Calculated properties

## TaCoSe5 (space group Cmcm), on the lattice of TaCoTe5
hybrid DFT (HSE06) results
largest spin moment on one atom: 2.131 μB

## U2BiN2 (space group I4/mmm)
DFT (r2SCAN) results
theoretical band gap: 0.0 eV

## C20H8N2S4 (space group P21/c)
HSE06+D3 results
shortest distance from H to its first shell of neighbours: 1.079 Å
longest distance from H to its first shell of neighbours: 1.081 Å

## SiSe (space group Cmc2_1, No. 36)
DFT (r2SCAN) results
remark: doubtful: it includes the strain energy of another functional's geometry
formation energy: -0.3 eV/atom

## Ge3S4Te2 (space group P3m1, No. 156)
PBEsol+D3(BJ) results
density of states within about 0.2 eV of the Fermi level: 0.482 states/eV per atom

## BaMgF4 (space group Cmcm)
PET-MAD-S 1.6 (machine-learned potential) results
volume: 14 Å³/atom
measured: BaMgF4 (Cmc21): volume = 14.43 Å³/atom (10 K, diffraction)

## AlGaSe2 (space group Cm, No. 8), fixed AlGaTe2 cell
HLE17 results
mean electron effective mass: 0.24 m_e

## Sc2In2GaN5 (space group R-3m, No. 166)
DFT (PBEsol) results
theoretical smallest direct gap: 1.747 eV

## ScPt2Ga (space group P4/mmm)
DFT (PBEsol) results
remark: without LO-TO splitting
highest zone-center phonon frequency: 303 cm-1

## Sc3GeN (space group Pm-3m, No. 221), 6 GPa
N12 results
volume: 15 Å³/atom

## FePt4Pd3 (space group I4/mmm, No. 139)
PBEsol+DMFT results
largest lasting moment of a d shell in the paramagnet: 2.962 μB
largest instantaneous moment of a d shell: 3.099 μB

## C6H4BCl3N2Se (space group C2/m, No. 12), 4.5 GPa
rVV10 results
remark: without LO-TO splitting
highest zone-center phonon frequency: 3204 cm-1

## HfNiGa (space group P-62m), +3% biaxial strain in the (0001) plane
DFT (r2SCAN) results
density of states within about 0.2 eV of the Fermi level: 0.415 states/eV per atom
energy relative to the unstrained cell: 19.83 meV/atom
mean in-plane stress, positive in tension: 6.623 GPa

## FeCo3Pt (space group P2_1/m, No. 11), 8 GPa
PET-OMat-S (machine-learned potential) results
volume: 11 Å³/atom

## wurtzite CdTe
GLLB-SC results
mean electron effective mass: 0.08 m_e
measured: CdTe (F-43m): electron mass = 0.1 m_e (298 K)

## Ba4HgPb2 (space group R-3m, No. 166)
DFT (LDA) results
volume: 39 Å³/atom

## HfN (space group P-62m), -1.5% biaxial strain in the (0001) plane
SOGGA results
remark: doubtful: the average over energy may be far from the value at the Fermi level itself, and can even change the other way
density of states within about 0.2 eV of the Fermi level: 0.536 states/eV per atom

## FeF3 (space group Pm-3m, No. 221), up-up-down-down antiferromagnetic order
DFT (PBEsol) results
remark: doubtful
density of states within about 0.4 eV of the Fermi level: 0.298 states/eV per atom

## Pb2Cd2SSe3 (space group Cm, No. 8), 4.5 GPa
WC results
hole mass (harmonic mean over directions): 0.421 m_e

## La8Sb3As2S3 (space group C2/m, No. 12), +1% uniaxial strain parallel to [001]
r2SCAN+rVV10+SOC results
theoretical band gap: 0.0 eV

## HgGe2SnS4 (space group Cmmm, No. 65)
PET-MAD-S 1.6 (machine-learned potential) results
lowest optical phonon at the zone centre (negative if imaginary): -171.1 cm⁻¹

## inverse Heusler Mn2CoAl (space group F-43m, No. 216), +1.8% [110]/[001] shear strain
DFT (r2SCAN) results
remark: doubtful
energy relative to the unstrained cell: 1.510 meV/atom
shear stress: 2.043 GPa

## V5Se2S2 (space group C2/m, No. 12), +1.2% (001) biaxial strain
DFT (r2SCAN) results
longest distance from S to its first shell of neighbours: 2.496 Å
strain normal to the (001) plane: -0.785 %

## α-TiAu, -3% (110) biaxial strain
DFT (r2SCAN) results
reflectance at 589 nm: 54.17 %
refractive index at 589 nm: 3.650
extinction coefficient at 589 nm: 3.199
refractive index at 193 nm: 1.526
extinction coefficient at 193 nm: 2.515